| crystal | space group | case | functional | remark | result | lab value |
|---|---|---|---|---|---|---|
| Ba3Sc2Bi4 | C2/m | +1.5% biaxial strain in the (100) plane | GW (G0W0 from PBE) | - | calculated Eg (direct) 1.103 eV | - |
| Cs₄SrCaMg₂Bi₄ | C2, no. 5 | - | DFT (r2SCAN) | - | ρ 4.931 g/cm3; average nearest-neighbor distance 3.356 Å | - |
| Y₂N₃ | P3̄m1, no. 164 | - | DFT (PBEsol) | - | frequency of the lowest Γ-point optical mode (negative values denote imaginary frequencies) 97.73 cm-1 | - |
| Mn₅W₄ | P3̄m1, no. 164 | - | PET-OMat-S (machine-learned potential) | - | E_f 0.09 eV per atom | - |
| ScRh4Al3 | R-3m | on the lattice of ScRh4Ga3 | DFT (r2SCAN) | - | elastic constant C33 322.9 GPa; elastic constant C44 95.13 GPa; Hill-averaged Poisson ratio 0.279; speed of sound (longitudinal, polycrystalline) 6.307 km/s; S-wave velocity of the polycrystalline material 3.495 km/s; Debye temperature from elastic constants 479.2 K | - |
| TiNbZrS3Se3 | R3 | - | TASK | - | calculated bandgap energy 0.00 eV | - |
| CuCN₂ | R3̄m, no. 166 | -1.5% uniaxial strain along [0001] | MACE-MPA-0 (machine-learned potential) | - | energy relative to the unstrained structure 1.531 meV/atom; applied uniaxial stress (σ > 0 for tension) -3.206 GPa | - |
| SrHfS₃ | R3̄, no. 148 | - | hybrid DFT (HSE06) | - | calculated bandgap energy 3.39 eV | - |
| KTlCdSnTe₄ | I222, no. 23 | - | DFT (r2SCAN) | - | cell volume per atom 34.4 A^3/atom | - |
| PbGe3O8 | C2/m | - | mBJ | - | electron band mass 0.25 m₀ | - |
| HfAu₂ | I4/mmm, no. 139 | at 9 GPa | DFT (r2SCAN) | - | change in cell volume -4.587 % | - |
| Nb₅W₄Ta | P4/mmm, no. 123 | - | hybrid DFT (HSE06) | - | electronic density of states near the Fermi level (within about 0.2 eV) 0.732 states/eV per atom | - |
| PbS | R3m, no. 160 | - | hybrid DFT (HSE06) | - | calculated Eg (direct) 2.431 eV; hole effective mass (harmonic mean over directions) 0.583 m₀ | PbS (Fm-3m): hole mass = 0.1 m_e (approximate); PbS (rocksalt, Fm-3m): smallest direct gap = 0.41 eV (300 K) |
| VSnPtTe₆ | Cm, no. 8 | - | DFT (r2SCAN) | - | ρ 7.238 g/cm3; average nearest-neighbor distance 2.743 Å; a-axis lattice constant 14.02 Å; b-axis length 3.980 Å; lattice parameter c 9.434 Å; conventional unit-cell parameter β 99.71 deg | - |
| B₂Al₄P₃Sb₃ | P4̄m2, no. 115 | - | N12-SX | - | calculated bandgap energy 0.43 eV | - |
| Ta₃WTi₂C₆ | P3̄m1, no. 164 | -1% uniaxial strain along [11-20] | DFT (PBEsol) | - | electronic density of states near the Fermi level (within about 0.4 eV) 0.323 states/eV per atom; energy relative to the unstrained structure 1.633 meV/atom; applied uniaxial stress (σ > 0 for tension) -5.167 GPa | - |
| InNbP₂O₈ | C2/m, no. 12 | - | Hartree-Fock | - | strong-absorption onset (α = 10 μm⁻¹) 9.827 eV; optical reflectance for 589 nm light 4.743 %; refractive index at a wavelength of 589 nm 1.557; k (589 nm) 0.000; refractive index at a wavelength of 193 nm 1.644; k (193 nm) 0.000 | - |
| TiVPd₁₀ | C2/m, no. 12 | - | BEEF-vdW | - | cell volume per atom 15.4 A^3/atom | - |
| CuSb | P21/m | at 8 GPa | hybrid DFT (HSE06) | - | calculated bandgap energy 0.00 eV | - |
| ludlockite PbFe₄As₁₀O₂₂ | - | +0.5% biaxial strain in the (001) plane | rVV10 | not the ground state; without LO-TO splitting | highest-frequency Γ mode without LO–TO splitting 725 cm-1 | - |
| HfTaNb | P3m1, no. 156 | - | MACE-MPA-0 (machine-learned potential) | - | elastic constant C44 32.85 GPa; Hill-averaged Poisson ratio 0.401; speed of sound (longitudinal, polycrystalline) 3.747 km/s; S-wave velocity of the polycrystalline material 1.524 km/s; Debye temperature from elastic constants 190.9 K | HfTaNb (alloy, Im-3m): Debye temperature = 189 K (calorimetric, relaxation calorimetry) |
| Cu₈Al₃ | C2/m, no. 12 | - | DFT (LDA) | - | electronic density of states near the Fermi level (within about 0.4 eV) 0.269 states/eV per atom | - |
| Y₃Tl | Pm3̄m, no. 221 | +1.5% biaxial strain in the (111) plane | SevenNet-0 (machine-learned potential) | without LO-TO splitting | highest-frequency Γ mode without LO–TO splitting 127 cm-1 | - |
| MnFe₃ | P4/mmm, no. 123 | - | DFT (r2SCAN) | - | electronic density of states near the Fermi level (within about 0.2 eV) 0.596 states/eV per atom; Fermi-surface average of vF 3.264 10⁵ m/s; spin polarization near the Fermi level 27.68 %; maximum local spin moment 2.548 Bohr magnetons | - |